Task: estimate the DFT-PBEsol result for the (100) face of VScSr2O6 (#87) (film thickness 8.3 Å).
Answer: IP 6.08 eV

Q: What does DFT (LDA) give for the (11-20) face of ordered Cd0.25Zn0.75O (#156) (film thickness 4.9 Å)?
A: The electron affinity χ is 4.98 eV.

Task: estimate the PET-OMat-S (machine-learned potential) result for fcc copper.
Answer: B_0 145 GPa
In experiments on it, the bulk modulus is 137.1 GPa (300 K, ultrasonic pulse-echo).

Task: estimate the DFT-HSE06 result for the (110) surface of Ge2N2O (Imm2) (11.8 Å film).
Answer: theoretical min. direct gap 3.145 eV

Q: What does LAK give for a substitutional titanium impurity at the molybdenum site in MoCrN2 (#194) (with 25% titanium)?
A: The density of states N(E) averaged over approximately E_F ± 0.4 eV is 0.647 states/eV per atom.

Q: What does DFT-PBE give for the (001) surface of rock-salt CaO (Fm-3m) (14.3 Å film)?
A: The IP is 4.06 eV.

Q: What does DFT-PBEsol give for ordered Zr0.5Ti0.5S (#99)?
A: The density of states N(E) averaged over approximately E_F ± 0.2 eV is 0.767 states/eV per atom, the average band velocity magnitude at E_F is 4.204 10⁵ m/s, the polycrystalline shear modulus in the Voigt-Reuss-Hill approximation is 56.61 GPa, the modulus of elasticity (Hill average) is 147.3 GPa, the second-order elastic constant C11 is 202.6 GPa and the second-order elastic constant C12 is 130.9 GPa.

Q: What does revPBE give for the (0001) face of α-quartz silicon(IV) oxide (#154) (film thickness 9.1 Å)?
A: The IP is 8.23 eV.
Experiment gives SiO2 (amorphous) an ionisation energy of 9.4 eV.

Q: What does DFT (LDA) give for a sheet of AlCl3 (C2/m) (2 layers)?
A: The cleaving energy is 0.21 J m-2.

Q: What does PET-MAD-S 1.6 (machine-learned potential) give for antifluorite dimagnesium germanide (#225)?
A: The polycrystalline shear modulus in the Voigt-Reuss-Hill approximation is 45.74 GPa, the modulus of elasticity (Hill average) is 107.4 GPa, the second-order elastic constant C11 is 119.2 GPa, the second-order elastic constant C12 is 22.90 GPa, the second-order elastic constant C44 is 44.18 GPa and the isotropic Poisson ratio (VRH) is 0.174.
In the lab, Mg2Ge (Fm-3m) shows a shear modulus of 46.8 GPa (Voigt average from measured stiffnesses), a C11 of 118 GPa (single crystal, 298 K, adiabatic), a C12 of 23 GPa (sound velocities) and a C44 of 47 GPa (single crystal, 298 K, adiabatic).

Task: estimate the DFT-r2SCAN result for the (110) face of zinc-blende gallium(III) antimonide (film thickness 6.5 Å).
Answer: IP 4.80 eV
In experiments on the (110) surface of GaSb (F-43m), the ionisation energy is 4.76 eV (single crystal, (110) face, photoelectric threshold).

Q: What does DFT (LDA) give for the (100) surface of Au (I4/mmm) (8.5 Å film)?
A: The average nearest-neighbor distance ⟨d_NN⟩ is 2.774 angstrom, the slab thickness d between the centres of the outermost atoms is 6.708 angstrom and the shortest interatomic distance d_min is 2.764 angstrom.

Q: What does DFT-PBEsol give for Mo2WSi6 (#21)?
A: The ΔH_f is -0.51 eV per atom.

Q: What does SevenNet-l3i5+D3(BJ) (machine-learned potential) give for InSiGeNbO8 (#119)?
A: The average volume per atom is 11.3 Å³/atom.

Task: estimate the DFT (LDA) result for the (110) surface of ZnTe (F-43m) (4.2 Å film).
Answer: electron affinity χ 3.19 eV
When ZnTe (F-43m) is measured, the electron affinity is 3.5 eV (approximate value).

Task: estimate the DFT-PBEsol result for the (11-20) surface of SbBN2 (R3m) (5.8 Å film) (remark: doubtful: the cells may differ in a second way, such as a distortion that only some of them made, so their differences needn't come from the stated change).
Answer: IP 4.79 eV